Simulation summary

Mg2PbSiSb4 in No. 82, biaxially strained by +0.8% in the (001) plane by PET-MAD-S 1.6+D3(BJ) (machine-learned potential) → cell volume per atom 32.8 A^3/atom
chalcopyrite zinc silicon nitride by mBEEF → cell volume per atom 10.3 A^3/atom
WSi in P213 by LDA → cell volume per atom 14.0 A^3/atom
W2TiCr3 in Amm2 by MS1 → cell volume per atom 13.5 A^3/atom
cubic cadmium(II) selenide in No. 216, biaxially strained by +1% in the (110) plane by r²SCAN → cell volume per atom 29.2 A^3/atom [observed: unstrained CdSe (P63mc): volume 28.05 Å³/atom (diffraction)]
In2SnS in No. 122 by LDA → cell volume per atom 29.2 A^3/atom
Ta5NbC4 in No. 83 by GGA-PBEsol → cell volume per atom 11.8 A^3/atom
dimagnesium silicate in No. 227, biaxially strained by +1% in the (110) plane by rigid-ion Morse (force field) → cell volume per atom 9.8 A^3/atom [observed: unstrained Mg2SiO4 (Fd-3m): volume 9.36 Å³/atom (diffraction)]